Hg5S3SeTe (R3m) | PBEsol (remark: without LO-TO splitting) | ω_max(Γ): 273 cm⁻¹
Cu3Sn4 (C2/m), strained +1.12% in shear between [100] and [010] | r2SCAN (remark: without LO-TO splitting) | ω_max(Γ): 184 cm⁻¹
KVF2Cl2 (P4/mmm) | PET-OMat-S (machine-learned potential) (remark: without LO-TO splitting) | ω_max(Γ): 462 cm⁻¹
ZrZnSn2 (P4/mmm), using the ZrZnAl2 cell parameters | HSE06 (remark: without LO-TO splitting) | ω_max(Γ): 275 cm⁻¹
Ba2SrNBi (P4/mmm) | AM05 (remark: without LO-TO splitting) | ω_max(Γ): 135 cm⁻¹
PtNiCu2 (I-4m2) | PET-OMat-S (machine-learned potential) (remark: without LO-TO splitting) | ω_max(Γ): 238 cm⁻¹
Ti2WB6 (R-3m) | PBEsol (remark: without LO-TO splitting) | ω_max(Γ): 888 cm⁻¹
SrCaPd2Ga2 (P-3m1), using the SrCaAu2Ga2 cell parameters | r2SCAN (remark: without LO-TO splitting) | ω_max(Γ): 205 cm⁻¹
RbAuH2I4 (I222) | optB88-vdW (remark: without LO-TO splitting) | ω_max(Γ): 626 cm⁻¹
LaYO3 (P-3m1), at 2.5 GPa | PBEsol (remark: without LO-TO splitting) | ω_max(Γ): 552 cm⁻¹
3R-molybdenum diselenide, uniaxially strained by +1.5% along [11-20] | PET-OMAD-S+D3(BJ) (machine-learned potential) (remark: without LO-TO splitting) | ω_max(Γ): 352 cm⁻¹ [observed: MoSe2 (2H, P63/mmc): highest zone-centre phonon = 353 cm⁻¹ (few layers, film, 2 layers, 300 K, confocal Raman)]
Ag9Li (P4/mmm), using the Ag9Cu cell parameters | PET-OMat-S (machine-learned potential) (remark: without LO-TO splitting) | ω_max(Γ): 345 cm⁻¹